Calculated properties

| compound | space group | system | method | remark | result | experiment |
|---|---|---|---|---|---|---|
| LaTaO4 | P2/c, #13 | - | RPA@r²SCAN | - | formation energy per atom -3.45 eV per atom | - |
| AgAlS2 | P3m1, #156 | Na_Ag defect, on 1 of 9 sublattice sites | HISS | - | calculated maximum gap around the Fermi energy 3.476 eV; calculated HOMO-LUMO gap 3.476 eV | undoped AgAlS2 (I-42d): band gap 3.19 eV (single crystal, 300 K, thermoreflectance) |
| Mg2GaAl2 | P2/m | (001) surface, 20.7 Å film | DFT-LDA | - | E_vac − EF 4.13 eV | - |
| perovskite NaOsO3(100) surface | - | 8.0 Å thick layer | r²SCAN | - | calculated electronic band gap 0.00 eV | bulk NaOsO3 (Pnma): band gap 0.1 eV (extrapolated to 0 K, by optical conductivity) |
| CrP4 | - | (001)-oriented slab, t ≈ 11 Å, outermost P atoms replaced with As | GGA-PBEsol | - | mean nearest-neighbour distance 2.234 Å; thickness d from the bottommost to the topmost atom 9.353 Å; shortest interatomic distance between a substituted site and the remainder of the film 2.306 Å | - |
| AgIn4(001) surface | I4/m, #87 | 9.8 Å thick layer | HISS | doubtful: it includes the strain energy of another functional's geometry | surface energy σ 0.34 J/m2 | - |
| NaAuO2 | Cmcm, #63 | - | vdW-DF2 | - | calculated maximum gap around the Fermi energy 1.017 eV; calculated HOMO-LUMO gap 1.017 eV | - |
| RuRh2Pt6(001) surface | C2/m, #12 | 7.8 Å thick layer | DFT-LDA | - | density of states within about 0.2 eV of the Fermi energy 1.796 states/eV per atom | - |
| LaFeGe3(100) surface | I4mm, #107 | 6.5 Å thick layer | PET-OMat-S (machine-learned potential) | - | surface energy σ 1.00 J/m2 | - |
| B-V2O5 | C2/c, #15 | Re_V defect, on 1 of 8 sublattice sites | r²SCAN+D3(BJ) | - | cell spin magnetic moment 2 μ_B; max. atomic spin moment ms 0.592 μ_B | - |
| Mg2GeSiO6 | P2_1/c, #14 | - | HSE | - | shortest nearest-neighbor distance 1.782 Å | - |
| Ta2MoRh9 | P4/mmm, #123 | neutral Mo_Ta defect, 48-atom cell, μi = μi(pure element) | SevenNet-l3i5 (machine-learned potential) | - | defect formation enthalpy ΔHf 1.92 eV | - |
| GaAl4P4As | Cm | (010) surface, 7.8 Å film | PBEsol+D3 | - | calculated minimum vertical band gap 1.487 eV | - |
| In2AsSb | P4/nmm, #129 | Si_As defect, on 1 of 8 sublattice sites | r²SCAN+D3(BJ)-ATM | doubtful | substitutional energy 0.97 eV | - |
| CsRb3Mg4P4 | I4mm | - | PET-OMat-S (machine-learned potential) | - | arithmetic mean of the Voigt and Reuss shear moduli 16.05 GPa; Hill-averaged Young's modulus 38.33 GPa; maximum zone-centre phonon frequency ω_max of the modelled cell 326.9 cm-1; ΔE_mix vs. P4/nmm CsMgP and P4/nmm RbMgP 2.721 meV atom⁻¹; VRH Poisson's ratio 0.194; polycrystalline longitudinal sound velocity 3.756 km s⁻¹ | - |
| ScVFe2(110) surface | P4/mmm, #123 | 10.3 Å thick layer | GGA-PBEsol | - | E_vac − EF 4.12 eV | - |
| Cs2MgBr2Cl2 | I4/mmm | - | DFT-LDA | - | reciprocal of the direction-averaged inverse hole effective mass 1.503 m₀; arithmetic mean of the Voigt and Reuss shear moduli 9.10 GPa; Hill-averaged Young's modulus 24.41 GPa; C11 47.25 GPa; C12 19.53 GPa; C13 12.70 GPa | - |
| FeSi-type RuSi | P213 | - | HSE | - | calculated maximum gap around the Fermi energy 0.777 eV; calculated HOMO-LUMO gap 0.777 eV | band gap 0.31 eV (activated resistivity) |
| CaMg6VO8 | P4/mmm, #123 | neutral v_Mg defect (site 2 of 3), 32-atom cell, μi = μi(pure element) | r²SCAN-L | doubtful: it includes the strain energy of another functional's geometry | defect formation enthalpy ΔHf 2.77 eV | - |
| TaVO5 | P4/n, #85 | - | WC | - | calculated electronic band gap 1.79 eV | - |
| KNa4I5 | Immm, #71 | - | WC | doubtful: it includes the strain energy of another functional's geometry | formation energy per atom -1.46 eV per atom | - |
| HgGa2Se2 | C2/m, #12 | - | r²SCAN | - | calculated electronic band gap 1.50 eV | - |
| SrMgPd5P2 | P4/mmm, #123 | - | GGA-PBEsol | - | density of states within about 0.4 eV of the Fermi energy 0.339 states/eV per atom | - |
| Au4Al | P2_13, #198 | - | r²SCAN+SOC | - | density of states within about 0.4 eV of the Fermi energy 0.255 states/eV per atom | - |
| Sr3NiPtO6 | R-3c | neutral Pt interstitial, 44-atom cell | GGA-PBEsol | - | cell spin magnetic moment 8 μ_B; max. atomic spin moment ms 1.493 μ_B | - |
| V3W3N4 | P4mm | - | PET-MAD-S 1.6 (machine-learned potential) | - | cell volume per atom 10.4 Å3/atom | - |
| AuAl(001) surface | P4/nmm, #129 | 21.0 Å thick layer | TASK | - | density of states within about 0.2 eV of the Fermi energy 0.224 states/eV per atom | - |
| Sn2SSe | Pmc2_1, #26 | - | GLLB-SC | - | calculated electronic band gap 1.04 eV | - |
| Mo2RhPt | Pmm2 | neutral Pt vacancy, 32-atom cell, from the pure elements | HSE | doubtful: it includes the strain energy of another functional's geometry | defect formation enthalpy ΔHf 4.31 eV | - |
| Hg2SSe | R3m, #160 | - | r²SCAN | - | lattice parameter a 4.285 Å; unit-cell edge length c 21.05 Å; calculated density 7.622 g cm⁻³; mean nearest-neighbour distance 2.596 Å; average bond length from Hg to its 4 closest atoms 2.628 Å | - |
| Hf8Co4CuRh3 | I4/mmm, #139 | - | PET-OMat-S (machine-learned potential) | - | bulk modulus K 154 GPa | - |
| CaIrO4(010) surface | P2_1/c, #14 | 10.3 Å thick layer | r²SCAN | doubtful | max. atomic spin moment ms 0.808 μ_B; density of states within about 0.2 eV of the Fermi energy 0.619 states/eV per atom; spin polarization near the Fermi level -4.26 % | - |